Formula & Space group & System & experimental value & Method & Remark & Volume [Å³ per atom] \\
\hline
OsSe$_{2}$ (osmium diselenide) & Pa-3, no. 205 & - & volume = 17.52 Å³/atom (diffraction) & PET-OMAD-S (machine-learned potential) & - & 17.4 \\
Pt5IrSi3 & Amm2 & - & - & DFT-r2SCAN & - & 14.6 \\
HfN$_{2}$Ti$_{3}$Zr$_{4}$ & Fmmm, no. 69 & - & - & MS-B86bl & - & 17.0 \\
BaCaMo$_{2}$O$_{8}$ & I-4, no. 82 & - & - & DFT (LDA) & - & 13.9 \\
BaN$_{2}$Ti & I-42d, no. 122 & - & - & DFT-r2SCAN & - & 17.0 \\
PdV$_{5}$ & Cmmm, no. 65 & -1.5% uniaxial strain along [001] & - & MEAM (force field) & doubtful: it relaxed to a cell whose proportions differ from the given one's by over 8% & 14.1 \\
As$_{3}$Bi$_{2}$Sb$_{4}$Se$_{3}$ & P-1, no. 2 & - & - & DFT-PBEsol & - & 25.4 \\
PtN2 & Pa-3 & - & - & r2SCAN+D3(BJ)-ATM & - & 9.3 \\